{"formula": "CdI2-type palladium ditelluride", "xc": "PET-OMAD-S (machine-learned potential)", "elastic constant C44 [GPa]": 30.45, "Poisson's ratio (Hill average)": 0.336, "longitudinal speed of sound in a polycrystal [km/s]": 3.660, "transverse speed of sound in a polycrystal [km/s]": 1.817, "elastic Debye temperature [K]": 211.2, "observed": "Debye temperature 207 K (CdI2-type 1T, single crystal, calorimetric, specific heat)"}
{"formula": "YZnSbO", "sg": "P4/nmm", "xc": "r²SCAN", "density [g/cm³]": 6.204, "mean distance to the nearest neighbour [Å]": 2.489, "lattice constant a [Å]": 4.070, "lattice constant c [Å]": 9.439, "mean distance from the Sb site to its 4 nearest neighbours [Å]": 2.701}
{"formula": "CsVTe3", "sg": "C222_1", "xc": "PBEsol", "bulk modulus [GPa]": 19}
{"formula": "halite (sodium chloride)", "xc": "WC", "calculated band gap [eV]": 5.05, "observed": "band gap 9.0 eV (approximate, optical absorption)"}
{"formula": "Sr3BaS4", "sg": "Cmmm", "xc": "SCAN+rVV10", "hole mass (harmonic mean over directions) [m_e]": 0.571}
{"formula": "Cd3Pd3Zn2", "sg": "Immm", "xc": "r2SCAN+rVV10", "calculated band gap [eV]": 0.00}
{"formula": "Mg2SeTe", "sg": "P4/mmm", "xc": "LDA", "formation energy [eV per atom]": -1.05}
{"formula": "Fr2CuAgTiTe4", "sg": "C222", "xc": "r²SCAN", "density [g/cm³]": 6.064, "mean distance to the nearest neighbour [Å]": 2.940, "lattice constant a [Å]": 6.534, "lattice constant b [Å]": 15.65, "lattice constant c [Å]": 6.297, "mean distance from Cu to its 4 nearest neighbours [Å]": 2.625}
{"formula": "Ba3HfTi2P6", "sg": "C2/m", "xc": "r²SCAN", "mean distance from Ti to its 6 nearest neighbours [Å]": 2.597, "mean distance from Hf to its 6 nearest neighbours [Å]": 2.658}
{"formula": "Ti4AlSnC2", "sg": "P-6m2", "xc": "PET-OMAD-S (machine-learned potential)", "volume [Å³ per atom]": 14.1}
{"formula": "Cu2HgGeS2Te2", "sg": "C2", "case": "+2% equibiaxial strain in (010)", "xc": "HSE06", "volume [Å³ per atom]": 24.6}
{"formula": "VP4", "sg": "C2/c", "case": "-2.4% biaxial strain in the (100) plane, other dimensions held", "xc": "r²SCAN", "lowest optical phonon at the zone centre (negative if imaginary) [cm⁻¹]": 164.1}
{"formula": "Sr2GaSi3", "sg": "Pmm2", "xc": "mBEEF", "formation energy [eV per atom]": -0.37}
{"formula": "RuPdP", "sg": "F-43m", "xc": "r2SCAN+SOC", "formation energy [eV per atom]": -0.53}
{"formula": "MgBeZn2Te4", "sg": "R3m", "case": "-2.4% biaxial strain parallel to (10-10), zero out-of-plane strain", "xc": "HSE06", "remark": "without LO-TO splitting", "highest zone-center phonon frequency [cm⁻¹]": 498}
{"formula": "HfZr2S6", "sg": "R-3", "xc": "PET-OMat-S+D3(BJ) (machine-learned potential)", "remark": "without LO-TO splitting", "highest zone-center phonon frequency [cm⁻¹]": 328}
{"formula": "BaAu", "sg": "P6_3/mmc", "case": "in the unit cell of BaIr", "xc": "HISS", "density of states within about 0.2 eV of the Fermi level [states/eV per atom]": 0.611, "mean Fermi velocity [10⁵ m/s]": 4.658}
{"formula": "CsKPbF6", "sg": "P3m1", "case": "-2% equibiaxial strain in (0001)", "xc": "DD-RSH-CAM", "calculated smallest direct gap [eV]": 9.166}
{"formula": "Hf2SnS2Se4", "sg": "P3m1", "case": "-1.5% equibiaxial strain in (0001)", "xc": "optB86b-vdW", "volume [Å³ per atom]": 23.8}
{"formula": "Cs2MgCdAsP", "sg": "I2_12_12_1", "xc": "PBEsol+D3", "calculated band gap [eV]": 0.65}
{"formula": "GaB4As4Sb", "sg": "Imm2", "xc": "HSE06", "mean electron effective mass [electron masses]": 0.31}
{"formula": "thallium hexafluoroarsenate (TlAsF6)", "sg": "R-3", "case": "+1.5% equibiaxial strain in (11-20)", "xc": "r²SCAN", "energy relative to the unstrained cell [meV/atom]": 0.817, "mean in-plane stress, positive in tension [GPa]": 0.548}
{"formula": "MgGaP", "sg": "P4/nmm", "xc": "PBEsol+D3(BJ)", "formation energy [eV per atom]": -0.34}
{"formula": "Zr4TiIn", "sg": "P4/mmm", "xc": "MACE-MPA-0 (machine-learned potential)", "bulk modulus [GPa]": 100}